Computed values

formula, symmetry, case, theory, remark, result, measured
B2 TiRu, "Pm-3m, #221", -, r²SCAN, -, "near-Fermi-level density of states (DOS, window half-width ≈ 0.2 eV) 0.234 states/eV per atom; average Fermi velocity 6.995 10⁵ m/s; G_Hill 119.4 GPa; aggregate Young's modulus Y (VRH) 305.4 GPa; c11 457.6 GPa; c12 116.5 GPa", -
NbTiCN, "P3m1, #156", -, r²SCAN, -, "near-Fermi-level density of states (DOS, window half-width ≈ 0.2 eV) 0.645 states/eV per atom; average Fermi velocity 2.457 10⁵ m/s; directionally averaged bare plasma frequency 3.406 eV; in-plane Drude plasma frequency 3.756 eV; c-axis Drude plasma frequency 2.567 eV; ⟨ρλ⟩ (orientational average) 12.60 10⁻¹⁶ Ω m²", -
SnSi₂, "I-4m2, #119", in the unit cell of GeSi₂, AM05, -, "near-Fermi-level density of states (DOS, window half-width ≈ 0.2 eV) 0.039 states/eV per atom", -
rock-salt NbC, -, +3% biaxial strain parallel to (001), GGA-PBEsol, -, "near-Fermi-level density of states (DOS, window half-width ≈ 0.2 eV) 0.384 states/eV per atom; average Fermi velocity 7.826 10⁵ m/s; directionally averaged bare plasma frequency 7.321 eV; in-plane Drude plasma frequency 7.236 eV; c-axis Drude plasma frequency 7.488 eV; ⟨ρλ⟩ (orientational average) 7.268 10⁻¹⁶ Ω m²", -
B2 MgY, Pm-3m, +2.4% uniaxial strain along [110], AM05, -, "near-Fermi-level density of states (DOS, window half-width ≈ 0.2 eV) 1.240 states/eV per atom; average Fermi velocity 2.886 10⁵ m/s; directionally averaged bare plasma frequency 3.828 eV; ⟨ρλ⟩ (orientational average) 11.35 10⁻¹⁶ Ω m²; strain energy E_s 2.713 meV per atom; uniaxial normal stress (compression negative) 1.437 GPa", -
LaB₆, "Pm-3m, #221", "-2.4% biaxial strain in (001), no Poisson relaxation", GGA-PBEsol, -, "near-Fermi-level density of states (DOS, window half-width ≈ 0.2 eV) 0.122 states/eV per atom; strain energy E_s 19.59 meV per atom; average in-plane stress (tensile positive) -13.77 GPa", -
PdNa₂H₂, "I4/mmm, #139", -, AM05, -, "near-Fermi-level density of states (DOS, window half-width ≈ 0.2 eV) 0.084 states/eV per atom", -
δ′-NbN, "P6₃/mmc, #194", -1% biaxial strain parallel to (0001), GGA-PBEsol, -, "near-Fermi-level density of states (DOS, window half-width ≈ 0.2 eV) 0.191 states/eV per atom; average Fermi velocity 4.658 10⁵ m/s; directionally averaged bare plasma frequency 3.380 eV; in-plane Drude plasma frequency 3.161 eV; c-axis Drude plasma frequency 3.780 eV; ⟨ρλ⟩ (orientational average) 21.67 10⁻¹⁶ Ω m²", "NbN (Fm-3m): plasma energy = 10.6 eV (film, ellipsometry), plasma energy = 9.15 eV (film, Drude-Lorentz fit to a published dielectric function), plasma energy = 8.89 eV (film, Drude-Lorentz fit to a published dielectric function)"
Ti2CO, R-3m, on the lattice of Ti2CN, AM05, -, "near-Fermi-level density of states (DOS, window half-width ≈ 0.2 eV) 0.401 states/eV per atom; average Fermi velocity 5.071 10⁵ m/s", -
ordered Nb₀.₅Ta₀.₅C, "R-3m, #166", -, LDA, -, "near-Fermi-level density of states (DOS, window half-width ≈ 0.2 eV) 0.336 states/eV per atom; average Fermi velocity 7.497 10⁵ m/s", -
cubic Laves phase Ir₂Ca, -, -, GGA-PBE, -, "near-Fermi-level density of states (DOS, window half-width ≈ 0.2 eV) 0.979 states/eV per atom", -
WMoIrAg, Pmm2, -, LDA, -, "near-Fermi-level density of states (DOS, window half-width ≈ 0.2 eV) 0.684 states/eV per atom; average Fermi velocity 3.949 10⁵ m/s", -
Ga₂Y, "P6/mmm, #191", -, r²SCAN, -, "near-Fermi-level density of states (DOS, window half-width ≈ 0.2 eV) 0.354 states/eV per atom; average Fermi velocity 6.856 10⁵ m/s; directionally averaged bare plasma frequency 4.782 eV; in-plane Drude plasma frequency 5.043 eV; c-axis Drude plasma frequency 4.211 eV; ⟨ρλ⟩ (orientational average) 15.55 10⁻¹⁶ Ω m²", -
LaPt₂, "Fd-3m, #227", in the unit cell of Mg₂La, LDA, doubtful, "near-Fermi-level density of states (DOS, window half-width ≈ 0.2 eV) 0.465 states/eV per atom", -
WNb₂CN₂, "P-6m2, #187", -, GGA-PBE, -, "near-Fermi-level density of states (DOS, window half-width ≈ 0.2 eV) 0.269 states/eV per atom", -
Zr₂CB, "P-3m1, #164", -, r²SCAN, -, "near-Fermi-level density of states (DOS, window half-width ≈ 0.2 eV) 0.398 states/eV per atom; average Fermi velocity 5.310 10⁵ m/s; G_Hill 109.3 GPa; aggregate Young's modulus Y (VRH) 275.8 GPa; c11 310.3 GPa; c12 119.7 GPa", -